DFT results

1. TiVGa₆ (No. 123): r2SCAN+rVV10 volume 14.8 Å³ per atom
2. In₂Zr₆C₃S₆ (No. 148): r²SCAN volume 19.2 Å³ per atom
3. CrUO6 (C2/m): r2SCAN+rVV10 volume 14.6 Å³ per atom
4. GaZr2AsSeS (P-4m2): r²SCAN volume 18.6 Å³ per atom
5. SrCa₃CdO₅ (No. 160): r²SCAN volume 14.2 Å³ per atom
6. Al7Zr18N12 (Pmma): PBEsol volume 14.3 Å³ per atom
7. Sm₂Ti₃O₉ (No. 165): r²SCAN volume 12.0 Å³ per atom
8. Ti2Si (Fddd): r²SCAN volume 15.5 Å³ per atom
9. MoB2O6 (Pnma): r²SCAN volume 12.5 Å³ per atom
10. Hf₅AgHg₂ (No. 132): r²SCAN volume 20.4 Å³ per atom
11. LaInN₂ (No. 166): r²SCAN volume 15.4 Å³ per atom
12. Sc₂Re₃Al (No. 194): r²SCAN volume 17.0 Å³ per atom
13. chalcopyrite LiInTe2 (I-42d): r2SCAN+rVV10 volume 32.7 Å³ per atom
14. CuMg30GaTi8N32 (P1): r2SCANh volume 11.7 Å³ per atom
15. Li2MgSnSe4 (I-42m): r2SCAN+rVV10 volume 25.2 Å³ per atom
16. Na₂Sn₃ON₂ (No. 8): r2SCAN+rVV10 volume 19.4 Å³ per atom
17. CdSiN₂ (No. 33): r²SCAN volume 11.8 Å³ per atom
18. BaSr₂La₃Te₆ (No. 123): r2SCAN+rVV10 volume 35.8 Å³ per atom
19. cubic BaFeO₃: r2SCAN+U volume 12.4 Å³ per atom [experiment: BaFeO3 (R3m): volume 13.08 Å³/atom (293 K, diffraction)]
20. Hf₅Zr₄Pt₁₈ (No. 216): r²SCAN volume 16.9 Å³ per atom
21. AgAuIn₂S₄ (No. 121): r2SCAN+rVV10 volume 24.0 Å³ per atom
22. Zn₃As₂S₂ (No. 141): r2SCAN+rVV10 volume 20.8 Å³ per atom
23. Na₇Be₈MnSiO₄(AsO₄)₇ (No. 1): r²SCAN volume 11.8 Å³ per atom
24. NaLiY₁₄Si₁₆ (No. 25): r²SCAN volume 21.7 Å³ per atom